HSE06 run on cubic Sr₂HfSnO₆ (space group Fm3̄m), lattice fixed to that of Sr₂HfGeO₆ finished: theoretical bandgap = 6.90 eV
LDA run on monoclinic HfTiSi₂ (space group P2₁/m), uniaxial ε_[010] = +2%, ε_⊥ = 0 finished: mean nearest-neighbour distance = 2.524 Å, minimum first-shell coordination distance d_min of Hf = 2.621 Å, longest Hf–neighbour distance in the first coordination sphere = 2.797 Å
GFN1-xTB (tight binding) run on trigonal Mo₄S₃Se₅ (space group P3m1), P3m1 ordered phase, 30% dissimilar pairs (remark: doubtful: it relaxed to a cell whose proportions differ from the given one's by over 8%) finished: average volume per atom = 19.3 A^3/atom
PBEsol run on tetragonal MnZnTe₂ (space group P4̄m2) (remark: not the ground state; doubtful: it includes the strain energy of another functional's geometry) finished: formation energy from the elements = -0.11 eV per atom
optB88-vdW run on W2Mo2Se3Te5 (space group P3m1), +1% uniaxial strain along [0001] finished: theoretical E_g^dir = 0.373 eV
PBEsol run on HfZrCN (space group Pm) finished: average volume per atom = 12.0 A^3/atom
PBE+D3(BJ) run on VSnS2Se2 (space group P3m1), +2.25% biaxial strain in the (0001) plane, other dimensions held finished: mean nearest-neighbour distance = 2.555 Å, minimum first-shell coordination distance d_min of Sn = 2.567 Å, longest Sn–neighbour distance in the first coordination sphere = 2.569 Å
SevenNet-0 (machine-learned potential) run on CdMnTe2 (space group P3m1) (remark: not the ground state) finished: elastic stiffness coefficient c44 = 6.90 GPa
SevenNet-0 (machine-learned potential) run on rhombohedral ZnSnO₃ (zinc metastannate) (space group R32) finished: elastic stiffness coefficient c44 = 38.91 GPa, ν (Hill average) = 0.379, v_L (polycrystal) = 5.656 km s⁻¹, polycrystalline transverse sound velocity = 2.497 km s⁻¹, Debye characteristic temperature from elastic data = 367.6 K
rVV10 run on trigonal Sn₄C₉Si₃ (space group P3m1), at 4 GPa finished: average volume per atom = 12.7 A^3/atom
MACE-MPA-0+D3(BJ) (machine-learned potential) run on ferroelectric LiTaO3 (space group R3c) finished: average volume per atom = 10.6 A^3/atom; vs expt.: volume 10.57 Å³/atom (293 K, diffraction)
PBE run on rhombohedral YZnGaO₄ (space group R3m) finished: directionally averaged hole effective mass (harmonic mean) = 1.677 m₀, polycrystalline shear modulus in the Voigt-Reuss-Hill approximation = 57.12 GPa, Hill Young's modulus E_H = 151.6 GPa, elastic stiffness coefficient c11 = 216.9 GPa, elastic stiffness coefficient c12 = 101.8 GPa
PBEsol run on monoclinic Ga₃AlAs₄ (space group Pm), -2% (001) biaxial strain finished: average in-plane normal stress (+ tensile, − compressive) = -3.519 GPa
PET-MAD-S 1.6 (machine-learned potential) run on monoclinic SnGe₂C₃ (space group Cc), ordered variant in Cc finished: formation energy from the elements = 0.51 eV per atom
PBE run on cubic perovskite sodium tantalum oxide finished: average volume per atom = 12.6 A^3/atom; vs expt.: volume 12.15 Å³/atom (diffraction)
PBE run on Cd2AsCl (space group R-3m) (remark: without LO-TO splitting) finished: ω_max(Γ) = 152 cm^-1